## MgZnO2 (Pmma), -1% biaxial strain in the (100) plane
HSE06@PBE results
calculated min. direct gap: 4.059 eV
experimental value: MgZnO2 (alloy, P63mc): band gap 4.5 eV (film)

## ordered Hg0.5Zn0.5S (P6_3mc), P = 4.5 GPa
HSE06@PBE results
calculated bandgap energy: 1.50 eV

## LaLuO3 (P2_1/m), biaxially strained by -1% in the (001) plane
PBEsol results
V/N: 13.9 Å³ per atom

## Cd2NiH4 (Cmmm), at the lattice parameters of Mg2NiH4
PBEsol results
calculated bandgap energy: 0.00 eV

## GaAl2P3 (P3m1)
GFN1-xTB (tight binding) results
GH: 36.90 GPa
VRH-averaged elastic modulus E: 93.46 GPa
C11: 123.1 GPa
C12: 42.74 GPa
C13: 34.79 GPa
C33: 129.6 GPa

## Sn4PtTe10 (P-3m1), P = 6 GPa
rev-vdW-DF2 results
calculated bandgap energy: 0.00 eV

## Ta2MoN3 (P-62m)
MACE-MPA-0 (machine-learned potential) results
V/N: 11.0 Å³ per atom

## Ba2ZrTiO6 (Fm-3m), -1.5% strain applied along the [110] axis
revTPSS results
calculated bandgap energy: 2.45 eV
experimental value: unstrained Ba2ZrTiO6 (alloy, Pm-3m): band gap 3.3 eV (diffuse reflectance)

## Ni4As3Bi (Pmm2), uniaxial strain ∥ [100]: -1.5%, transverse dimensions constant
PBEsol results
DOS within ~0.2 eV of EF: 0.616 states/eV per atom

## Ba2TiRuO6 (P4/mmm), biaxially strained by -1% in the (001) plane
LDA results
DOS within ~0.2 eV of EF: 0.376 states/eV per atom

## Mg2ZrTiO6 (P4/mmm)
AM05 results
remark: without LO-TO splitting
highest optical phonon frequency at Γ: 891 cm⁻¹

## ordered Ti0.5Zr0.5O2 (P-4m2)
PBE results
remark: without LO-TO splitting
highest optical phonon frequency at Γ: 653 cm⁻¹
experimental value: Ti0.5Zr0.5O2 (zirconium titanate, Zr/Ti disordered, Pbcn): highest zone-centre phonon 790 cm⁻¹ (powder, Raman spectroscopy)